Calculated properties

HSE06 predicts that monoclinic strontium selenite in P2₁/m has a calculated bandgap of 5.1 eV.
r²SCAN+U predicts that rhombohedral MgNi₄O₈ in R-3m has a K0 of 118 GPa.
r²SCANh gives orthorhombic lanthanum niobate in Cmc2₁ (remark: without LO-TO splitting) a top zone-centre optical mode of 819 cm⁻¹. Experimentally, LaNbO4 (C2/c) has a highest zone-centre phonon of 803 cm⁻¹ (at room temperature, by Raman spectroscopy, on a polycrystal).
r2SCAN gives hexagonal molybdenum mononitride in P-6m2 (spin-orbit: if heavy) a smallest principal value of the phonon-limited resistivity tensor at 300 K of 16.68 μΩ-cm, an electrical resistivity anisotropy ratio (max/min) of 6.69, a ρph(77 K) from Ziman's formula (r2SCAN, with any SOC correction) of 2.69 μΩ-cm, a d ln ρe-ph/dT at T = 300 K (r2SCAN, SOC-corrected where applicable) of 0.407 % per K, a Drude relaxation time at 300 K (r2SCAN, with any spin-orbit correction) of 5.5 fs and a r2SCAN plasma energy including any spin-orbit correction of 6.17 eV.
r²SCAN, from the optical spectrum gives cubic TiTaRe₂ in Fm-3m a Drude plasma frequency of 6.78 eV.
r²SCAN+rVV10 gives monoclinic Hg₂In₄P₅Se in Cm a modulus of rigidity of 20 GPa and a Young's modulus E of 55 GPa.
r2SCAN predicts that Cu3Au3Nb2Te8 in R3m has a K0 of 32 GPa.
Meep, on r²SCAN predicts that tetragonal Al₄GeTe in P4/nmm has an image contrast of the mask's dense lines of 92.9 % and a mask-induced best-focus difference between two pitches of 17.3 nm.
r²SCAN+rVV10 predicts that Si3As4O12 in I-43d has a magnetic moment of 0.0 μ_B/atom.
HSE06 with spin-orbit coupling where it matters, averaged at 300 K, over all directions gives monoclinic K₆NaMg₇H₈F₁₃ in Cm an average hole effective mass (HSE06) of 1.57 m₀.
HSEsol predicts that tetragonal Al₄SiTe₄ in I-4 has a V/N of 29 A^3/atom.
PBEsol gives tetragonal K₂MgSb in P4/nmm (wavelength: 555, thickness: 200) a polarization-dependent reflectance difference (555 nm) of 11 points.
r2SCAN gives alpha-lead dioxide in Pbcn a magnetic moment of 0.0 μ_B/atom.
r²SCAN+rVV10 predicts that a (102) slab of orthorhombic LiSrSb in Pnma has a specific surface energy of 0.8 J/m2.
r2SCAN predicts that a (111) slab of tetragonal Os₂TiAl in P4/mmm has a specific surface energy of 2.8 J/m2.
r2SCAN gives rhombohedral SrTaN₂ in R-3m a modulus of rigidity of 139 GPa and a Young's modulus E of 337 GPa.
r²SCAN+D4 gives HgNO2 in P21/c a heat of formation of -0.2 eV/atom.
r²SCAN+rVV10 gives the (101) surface of (C2H6)(CH4)(HCl)2(PBrF2) in P1 (remark: perhaps lowered by a distortion) a specific surface energy of 0.1 J/m2.
r²SCAN+rVV10 gives cubic FeTiTe in F-43m a K0 of 162 GPa.
r2SCAN gives NiCu7 in Fm-3m a calculated bandgap of 0.0 eV.
r2SCAN gives hexagonal GaRhO₃ in P6₃/mmc a r2SCAN-calculated ε_inf of 6.34.
r2SCAN gives trigonal RaIn₄Se₇ in P3₁ a magnetic moment of 0.0 μ_B/atom.
r2SCAN gives monoclinic NaCaMgAlS₄ in Pc a magnetic moment of 0.0 μ_B/atom.
r2SCAN gives cubic AcAuSn in F-43m a V/N of 31 A^3/atom.
r²SCAN+rVV10 gives tetragonal CdZnSb₄ in P4₁ a modulus of rigidity of 20 GPa and a Young's modulus E of 52 GPa.
r²SCAN+rVV10 predicts that ZnGa2SiN4 in I-42m has a heat of formation of -0.9 eV/atom.
r2SCAN gives a (10-12) slab of trigonal ThCuPSe in P3m1 a specific surface energy of 0.6 J/m2.
r2SCAN predicts that a (101) slab of orthorhombic NiPtS₂ in Pmmm (nonmagnetic calculation) has an ionization energy of 5.5 eV.
rev-vdW-DF2 gives Te4I in R-3m a magnetic moment of 0.0 μ_B/atom.
r2SCAN gives orthorhombic TiSnO₄ in Cmm2 (temperature: 300) a r2SCAN Boltzmann-transport lattice thermal conductivity κl along the best-conducting direction at 300 K of 17.37 W/m·K, an isotope-pure κph at T = 300 K, averaged over directions (BTE, r2SCAN) of 13.27 W/m·K, a four-phonon contribution to the total scattering rate of heat-carrying phonons at 300 K (BTE, r2SCAN) of 11.0 %, a Λ50 at 300 K (phonon BTE, r2SCAN) of 34.5 nm, a lattice thermal conductivity along the a axis at 300 K from the Boltzmann transport equation with r2SCAN of 8.95 W/m·K and a b-axis κl at T = 300 K obtained by solving the BTE with the r²SCAN functional of 13.00 W/m·K.
r2SCAN predicts that Na7ScSe2 in R-3m has a heat of formation of -0.7 eV/atom.
LDA gives cubic ErHg₂Cd in Fm-3m a modulus of rigidity of 27 GPa and a Young's modulus E of 74 GPa.